Simulation summary

Formula  Symmetry  System  Theory  Remark  Result  measured
YGaBN3  Cm  -  GGA-PBEsol  -  cell volume per atom 10.9 Å3/atom  -
GaCuO<sub>2</sub>  P4mm  -  PBE+D3(BJ)  -  DOS within ~0.2 eV of E<sub>F</sub> 0.353 states/eV per atom; mean carrier speed at the Fermi energy 5.218 10⁵ m/s  -
CuO  P4<sub>2</sub>/mmc  -  GGA-PBEsol  -  formation energy per atom -0.65 eV/atom  CuO (C2/c): formation enthalpy -37.1 kcal/mol (298 K)
Pb2CO2  I-4m2  -  PBE+D3(BJ)  -  density 9.284 g cm⁻³; average nearest-neighbor distance 2.159 Å; unit cell dimension a 3.676 Å; c-axis length 12.14 Å; mean distance between the lead site and the 4 closest atoms 2.199 Å  -
Pd<sub>4</sub>Y<sub>3</sub>  R-3  -  DFT-LDA  -  cell volume per atom 19.3 Å3/atom  -
TiCd2  P63/mmc  -  DFT-LDA  -  net magnetic moment μ 0.39 μB/atom  -
theta-Al<sub>2</sub>O<sub>3</sub>  -  -  GGA-PBE  -  electron band mass 0.37 m_e  -
face-centered cubic Rh  -  -  GGA-PBEsol  -  bulk modulus 298 GPa  bulk modulus 270.4 GPa (300 K)
ordered Cd<sub>0.2</sub>Zn<sub>0.8</sub>S  P3m1  +2% isotropic strain within the (0001) plane  GGA-PBEsol  -  cell volume per atom 20.8 Å3/atom  -
NiPdGe<sub>2</sub>  Pmn2<sub>1</sub>  uniaxial ε_[010] = +3%, ε<sub>⊥</sub> = 0  GGA-PBE  -  computed bandgap energy 0.00 eV  -
zinc-blende ZnSe  F-43m  -  GGA-PBEsol  -  computed bandgap energy 1.03 eV  band gap 2.58 eV (298 K)
AlB<sub>3</sub>N<sub>2</sub>P<sub>2</sub>  P3m1  -  GGA-PBEsol  -  reciprocal of the direction-averaged inverse hole effective mass 0.386 m_e  -
TmNi2B2C  I4/mmm  -  GGA-PBE  -  cell volume per atom 10.8 Å3/atom  -
Ga<sub>5</sub>CuS<sub>8</sub>  P-42m  -  PET-OMat-S+D3(BJ) (machine-learned potential)  -  wavenumber of the lowest-lying optical phonon at the Brillouin zone centre (negative if imaginary) 73.78 1/cm  -
NiSi  Pmmn  -0.75% biaxial strain in the (001) plane  GGA-PBE  -  computed bandgap energy 0.00 eV  unstrained NiSi (Pnma): band gap 0 eV (a metal, no gap)
AlTi<sub>4</sub>N<sub>3</sub>  P6<sub>3</sub>/mmc  -  MACE-MPA-0 (machine-learned potential)  -  cell volume per atom 11.3 Å3/atom  volume 11.33 Å³/atom (diffraction)
Ta2Nb2CN3  P-6m2  -  SevenNet-l3i5 (machine-learned potential)  -  wavenumber of the lowest-lying optical phonon at the Brillouin zone centre (negative if imaginary) 79.38 1/cm  -
TiO2  P42/nmc  -  GGA-PBE  -  wavenumber of the lowest-lying optical phonon at the Brillouin zone centre (negative if imaginary) -71.79 1/cm  -
Sr2InTaO6  I4/m  -  PET-OMat-S (machine-learned potential)  -  cell volume per atom 13.8 Å3/atom  volume 13.68 Å³/atom (diffraction)
Al<sub>3</sub>NPAs  P3m1  +1% isotropic strain within the (0001) plane  DFT-LDA  -  cell volume per atom 17.4 Å3/atom  -
ordered Sc<sub>0.8</sub>Al<sub>0.2</sub>N  R-3m  -  GGA-PBEsol  -  cell volume per atom 10.6 Å3/atom  -
ordered Sc<sub>0.75</sub>Al<sub>0.25</sub>N  P4/mmm  -  GGA-PBEsol  -  unit cell dimension a 3.111 Å; c-axis length 8.718 Å; density 4.287 g cm⁻³; average nearest-neighbor distance 2.119 Å; smallest first-neighbour distance of scandium 2.108 Å; maximum first-shell bond length around scandium 2.283 Å  -
ordered In<sub>0.4</sub>Ga<sub>0.6</sub>P  R3m  -  GGA-PBEsol  -  cell volume per atom 22.2 Å3/atom  -
CdSnSSe  R3m  -  GGA-PBEsol  -  cell volume per atom 23.0 Å3/atom  -
TaZr<sub>3</sub>Se<sub>8</sub>  P2/m  -  PBE+D3(BJ)  -  cell volume per atom 23.2 Å3/atom  -
GeSe  -  sheet, +2.4% uniaxial strain along a shortest lattice vector  DFT-LDA  without LO-TO splitting  highest Γ-point phonon frequency 238 1/cm  -
Be<sub>2</sub>RbBO<sub>3</sub>F<sub>2</sub>  R32  uniaxial [0001] strain of -2%  GGA-PBEsol  -  cell volume per atom 12.4 Å3/atom  unstrained Be2RbBO3F2 (R32): volume 12.53 Å³/atom (293 K, diffraction)
Ca2TiSnO6  P4/mmm  -  RPBE  doubtful  electron band mass 1.92 m_e  -
Zn<sub>3</sub>CdMg<sub>2</sub>Se<sub>6</sub>  P3m1  -  MACE-MPA-0 (machine-learned potential)  -  polycrystalline shear modulus in the Voigt-Reuss-Hill approximation 19.57 GPa; aggregate Young's modulus Y (VRH) 51.86 GPa; elastic tensor component C<sub>11</sub> 76.52 GPa; elastic tensor component C<sub>12</sub> 38.97 GPa; elastic tensor component C<sub>13</sub> 30.35 GPa; elastic tensor component C<sub>33</sub> 91.95 GPa  -
ZnCo<sub>2</sub>O<sub>3</sub>  C2/m  spin-unpolarized  GGA-PBE  -  DOS within ~0.4 eV of E<sub>F</sub> 0.997 states/eV per atom; ΔE vs. the FM-initialized calculation 441.3 meV per Co atom  -
WTiHfN<sub>3</sub>  P3m1  -  RPBE  -  cell volume per atom 10.7 Å3/atom  -
2H-AlP  -  -  HSE  -  computed direct gap E<sub>g</sub>,dir 3.244 eV  AlP (F-43m): smallest direct gap 3.6 eV (298 K, at zone centre)